Simulation summary

TiV2O5 (C2/c) | r2SCAN+U (remark: the magnetic order is undecided) | site magnetic moment (max.) 1.46 Bohr magnetons | μ_0M 0.55 T | energetic preference for ferromagnetism over the lowest-lying alternative ordering 0.5 meV per magnetic atom
Li3Hg3InSb4 (P-43m, no. 215) | r2SCAN+rVV10 | theoretical E_gap 0.00 eV
Ba2TiGe2O8 (P4bm) | GW (G₀W₀@r2SCAN) | theoretical E_gap 6.26 eV
CaMg3Te4 (P4/mmm), reaction: release_Te | the RPA on a reaction (on r2SCAN's orbitals) | RPA-computed energy cost of separating out solid Te 2.03 eV per Te atom
Mg2CoSe3 (Cmc2_1, no. 36) | r2SCAN+rVV10 | ρ 3.89 g cm⁻³ | signed distance to the hull of all other phases (positive above) 59 meV atom⁻¹ | cohesive energy per atom 3.81 eV per atom
VCuSi (Pnma, no. 62) | DFT (r2SCAN) | site magnetic moment (max.) 1.01 Bohr magnetons | μ_0M 0.00 T | absolute DOS spin polarization at E_F 0.00 % | energetic preference for ferromagnetism over the lowest-lying alternative ordering -18 meV per magnetic atom
lithium fluoride | DFT (r2SCAN) | mean atomic volume 7.9 A^3/atom [experiment: volume = 8.17 Å³/atom (diffraction)]
Co2Ni3In (P2_1/m, no. 11) | DFT (r2SCAN) | ΔE_f 0.06 eV per atom
W2MoN6 (P-62m) | DFT (r2SCAN) | magnetic moment 0.00 μ_B/atom
SrTi3O4 (P21/m) | r2SCAN+U | ρ 4.73 g cm⁻³ | signed distance to the hull of all other phases (positive above) 68 meV atom⁻¹
Sc3InSe4 (C2/m) | r2SCAN+rVV10 | magnetic moment 0.00 μ_B/atom
(H3O)Fe(AsF6)2F (Pnma, no. 62) | the RPA on the spins' coupling (on r2SCAN+U's orbitals) | FM stabilisation energy in the random-phase approximation (RPA) -15 meV per magnetic atom | superexchange interaction via one bridging anion in the random-phase approximation -7.3 meV
LiCo2Rh (Pm, no. 6) | DFT (r2SCAN) | mean atomic volume 11.9 A^3/atom
Lu2Cr7N9 (R-3) | hybrid DFT (HSE06) | theoretical E_gap 2.32 eV
LaFe2SbO6 (Cmc21) | r2SCAN+U | magnetic moment 0.00 μ_B/atom
Be3In2O4 (I-42m, no. 121) | DFT (r2SCAN) | mean atomic volume 12.6 A^3/atom